DFT results

In4GaN5 (space group I-4), +1.2% biaxial strain in the (001) plane; GGA-PBEsol; cell volume per atom 14.7 Å³ per atom
C24H20ClNO2Se2 (space group P-1); rev-vdW-DF2 (remark: doubtful: it includes the strain energy of another functional's geometry); enthalpy of formation -0.04 eV/atom
LaTi$_{2}$FeO$_{6}$ (space group R3); LDA+U; density of states within about 0.2 eV of the Fermi energy 0.629 states/eV per atom; spin polarization near the Fermi level -63.95 %; max. atomic spin moment m$_{s}$ 3.511 μ_B
SiGe3 (space group P3m1), +3% biaxial strain in the (0001) plane; SCAN; elastic strain energy 22.76 meV atom⁻¹; average in-plane stress (tensile positive) 5.174 GPa
LaCoSn$_{6}$ (space group P4/mmm), at p = 0.5 GPa; optB86b-vdW; density of states within about 0.2 eV of the Fermi energy 0.794 states/eV per atom
NaNbS$_{2}$ (space group P$\bar{6}$m2), -3% (0001) biaxial strain, out-of-plane dimension fixed; B1WC; calculated lowest direct bandgap 2.377 eV
C3H12GaN (space group R3m); r²SCAN+D3(BJ); cell volume per atom 9.0 Å³ per atom; vs experiment: volume = 9.78 Å³/atom (150 K, diffraction)
CaSnCd$_{2}$O$_{4}$ (space group Pm); GGA-PBEsol; E − E(Pmm2 ordering) 29.58 meV atom⁻¹
VNi2Al (space group Fm-3m); MS2; density of states within about 0.2 eV of the Fermi energy 0.764 states/eV per atom; mean Fermi speed 2.785 10⁵ m/s
SnPTe$_{3}$ (space group Pm), Pm-ordered, unlike-pair fraction 50%; GGA-PBEsol; density of states within about 0.4 eV of the Fermi energy 0.345 states/eV per atom; E − E(P21/m ordering) 9.655 meV atom⁻¹
Ca$_{2}$SnZnO$_{4}$ (space group P2/m), at p = 16 GPa; GGA-PBEsol; cell volume per atom 12.0 Å³ per atom
ordered Cd0.25Zn0.75Se0.125S0.125Te0.75 (space group Cm); GW (G0W0 from HSE06); calculated E$_{gap}$ 2.05 eV
KScIn$_{2}$Br$_{6}$ (space group R3), R3-ordered, unlike-pair fraction 70%; MACE-MPA-0 (machine-learned potential) (remark: doubtful: a label or description may not fit the structure that was computed); energy relative to the R3 ordering with 100% unlike pairs -0.690 meV atom⁻¹
InZr$_{4}$TiN$_{4}$ (space group Cm); LDA; density of states within about 0.2 eV of the Fermi energy 0.449 states/eV per atom
Mn2Sb3 (space group R-3c); PET-OMat-S (machine-learned potential); minimum optical phonon frequency ω$_{min}$ at the Γ point (imaginary modes negative) 58.70 cm^-1
TiP (space group Fm$\bar{3}$m), using the ScP cell parameters; mTASK; density of states within about 0.2 eV of the Fermi energy 0.884 states/eV per atom; mean Fermi speed 4.602 10⁵ m/s
Ba2CaTcO6 (space group I4/m); SCAN+rVV10; cell volume per atom 14.4 Å³ per atom
HfZrTi6Ge4 (space group Amm2); HSE06; density of states within about 0.4 eV of the Fermi energy 0.751 states/eV per atom
LuCoGa$_{5}$ (space group P4/mmm); rSCAN; density of states within about 0.2 eV of the Fermi energy 0.253 states/eV per atom
C$_{11}$H$_{17}$NO$_{3}$ (space group P1); r²SCAN+D4; calculated E$_{gap}$ 4.75 eV
Al$_2$As$_5$BGaIn (space group Cm); mBJ; hole effective mass m$_{h}$* harmonically averaged over directions 0.387 m_0
CoNi$_{5}$Al (space group I4mm), using the CoCu$_{5}$Al cell parameters; r²SCAN; density of states within about 0.2 eV of the Fermi energy 1.110 states/eV per atom; spin polarization near the Fermi level -70.00 %; max. atomic spin moment m$_{s}$ 2.065 μ_B
Pt$_{6}$GaGe (space group I$\bar{4}$2m), under biaxial strain of +0.8% in the (001) plane; r²SCAN+SOC; density of states within about 0.2 eV of the Fermi energy 0.531 states/eV per atom
GaBr$_{2}$ (space group C2/m); HSE06; calculated E$_{gap}$ 3.39 eV